DFT results

HSE06 hybrid DFT predicts that CsAlTe2 in C2/c has a calculated lowest direct bandgap of 3.162 eV, a shear modulus (VRH average) of 5.10 GPa, a Hill-averaged Young's modulus of 13.08 GPa, a Poisson's ratio (Voigt–Reuss–Hill average) of 0.281, a longitudinal wave speed c_L in a polycrystal of 2.044 km/s and a shear sound speed (polycrystalline) of 1.127 km/s. r2SCAN meta-GGA gives SrNiGe2 in Cmcm (+1.2% (010) biaxial strain) an a-axis lattice constant of 4.459 angstrom, a cell parameter along the b axis of 16.98 angstrom, a lattice parameter c of 4.228 angstrom, a mass density of 6.050 g/cm3, an average nearest-neighbour interatomic distance of 2.589 angstrom and a shortest Ge–neighbor distance in the first coordination shell of 2.368 angstrom. In experiments on SrNiGe2 (Cmcm), a = 4.429, b = 17.42, c = 4.2 Å (single crystal, single-crystal X-ray diffraction, on the paper's own axes).